Computed values

Calculations on InAlBi2 [P-4m2, #115] (+1.6% (001) biaxial strain) with HSE06 hybrid DFT yield a computed band gap of 0.00 eV.
With SevenNet-l3i5 (machine-learned potential), we obtain for BiAsO4 [Cmmm, #65] (remark: without LO-TO splitting) a top optical phonon of 649 cm-1.
Calculations on FePt5 [P-3m1, #164] with WC yield a net moment of 0.59 μB/atom.
With MACE-MPA-0 (machine-learned potential), we obtain for MnCoPdPt [Pmm2] (remark: not the ground state) a volume of 14.2 Å³/atom.
Calculations on In2GeSiO7 [Cm, #8] with HSE03 yield a computed smallest direct gap of 4.077 eV.
With MACE-MPA-0 (machine-learned potential), we obtain for TaFeSb [F-43m, #216] (with the lattice vectors of VFeSb) (remark: without LO-TO splitting) a top optical phonon of 238 cm-1.
Calculations on LuYGa2O6 [Imm2] with r2SCAN meta-GGA yield a mean electron mass of 0.43 m_e.
With DFT (PBE), we obtain for hexagonal close-packed Pd a volume of 15.4 Å³/atom. Experimentally, Pd (Fm-3m) has a volume of 14.75 Å³/atom (diffraction).
With SevenNet-l3i5 (machine-learned potential), we obtain for Bi2TiCoO6 [Fm-3m, #225] a lowest optical phonon at the zone centre (negative if imaginary) of -281.1 cm⁻¹.
With r2SCAN meta-GGA, we obtain for RbOH [Cmcm] (+2% biaxial strain in the (001) plane) a lowest optical phonon at the zone centre (negative if imaginary) of -289.6 cm⁻¹.
Calculations on GdScO3 [Pnma, #62] (-1% (001) biaxial strain) with DFT (PBE) yield a net moment of 1.40 μB/atom.
With DFT (PBEsol), we obtain for Sn2CGe [Pmm2, #25] (remark: doubtful: it relaxed to a cell whose proportions differ from the given one's by over 8%) a density of states within about 0.2 eV of the Fermi level of 0.295 states/eV per atom.
With DFT (PBEsol), we obtain for Hf2Zr4Ni3Pt3Ge6 [P-4m2, #115] (+2.25% shear, axes [100] and [001]) a hole mass (harmonic mean over directions) of 0.483 m_e, an energy relative to the unstrained cell of 2.331 meV/atom and a shear stress of 1.864 GPa.
Calculations on Ti3V2Ge3 [P63/mcm, #193] with r2SCAN meta-GGA yield a density of states within about 0.4 eV of the Fermi level of 0.671 states/eV per atom.
With PBE+D3, we obtain for zircon-type LuPO4 [I41/amd] (at 10 GPa) a volume of 11.0 Å³/atom. In experiments on LuPO4 (I41/amd) at ambient pressure, the volume is 11.45 Å³/atom (diffraction).
With DFT (PBE), we obtain for Na2Mn2AsSb [P4mm, #99] (remark: not the ground state) a density of states within about 0.2 eV of the Fermi level of 0.651 states/eV per atom, a spin polarisation near the Fermi level of -22.87 % and a largest spin moment on one atom of 2.396 μB.
Calculations on Ge3Si [P-4m2, #115] with PET-OMat-S (machine-learned potential) yield a volume of 22.9 Å³/atom.
Calculations on Be5Sc [P6/mmm] (-0.5% biaxial strain in the (0001) plane) with r2SCAN meta-GGA yield a density of states within about 0.2 eV of the Fermi level of 0.259 states/eV per atom, an energy relative to the unstrained cell of 0.508 meV/atom and a mean in-plane stress, positive in tension of -1.373 GPa.
Calculations on TaN [P-62m, #189] (under uniaxial strain of +1.6% in the [0001] direction) with MACE-MPA-0 (machine-learned potential) yield a volume of 11.2 Å³/atom. When unstrained TaN (P-62m) is measured, the volume is 11.34 Å³/atom (diffraction).
With DFT (PBE), we obtain for Nb2WVO8 [C2/m, #12] (-0.8% (100) biaxial strain) (remark: not the ground state) a density of states within about 0.4 eV of the Fermi level of 0.536 states/eV per atom, a spin polarisation near the Fermi level of 10.36 %, a largest spin moment on one atom of 1.417 μB, an energy relative to the unstrained cell of 0.949 meV/atom and a mean in-plane stress, positive in tension of -1.719 GPa.
Calculations on LaIr3Ge2 [P6/mmm, #191] (under uniaxial strain of +1.5% in the [1-100] direction) with MACE-MPA-0 (machine-learned potential) yield an energy relative to the unstrained cell of 3.025 meV/atom and a uniaxial stress, positive in tension of 3.581 GPa.
Calculations on BaSrHf2O6 [Imm2] (at 20 GPa) with r2SCAN meta-GGA (remark: doubtful: two programs disagree under PBEsol) yield a computed band gap of 4.64 eV.
With DFT (PBE), we obtain for RuFeTe2Se2 [P2/m, #10] (+0.5% (100) biaxial strain) (remark: doubtful) a longest distance from Fe to its first shell of neighbours of 2.532 Å and a strain normal to the (100) plane of -0.362 %.
With DFT (PBE), we obtain for cubic ZnS (+1% (001) biaxial strain) a computed band gap of 1.95 eV. Measurements on unstrained ZnS (cubic, F-43m) find a band gap of 3.68 eV (298 K).
With PET-OMAD-S (machine-learned potential), we obtain for Au5Bi [R32, #155] a volume of 18.7 Å³/atom.
Calculations on MgFeO2 [P4/mmm] with PET-OMat-S (machine-learned potential) yield an elastic constant C11 of 287.4 GPa, an elastic constant C12 of 180.0 GPa, an elastic constant C13 of -2.59 GPa, an elastic constant C33 of 206.8 GPa and an elastic constant C44 of -15.35 GPa.
Calculations on Pb4SSe3 [Pmm2] with DFT-LDA (remark: doubtful: it includes the strain energy of another functional's geometry) yield an energy of formation of -0.52 eV/atom.
With MS2, we obtain for TiWN2 [P-6m2] (P-6m2 order with 8% unlike pairs) (remark: doubtful: it includes the strain energy of another functional's geometry) an energy of formation of -0.88 eV/atom.
Calculations on SnW3Se6Te2 [Pm, #6] with PBE+D3(BJ) yield a volume of 22.6 Å³/atom.
Calculations on Mn2IrSi2 [Pnnm, #58] with DFT (PBE) yield a volume of 13.6 Å³/atom.
With r2SCAN meta-GGA, we obtain for CaMnSi [P4/nmm, #129] (remark: doubtful: it includes the strain energy of another functional's geometry) an energy of formation of -0.36 eV/atom.
Calculations on Ga2NP [R3m, #160] with DFT-LDA yield a volume of 15.3 Å³/atom.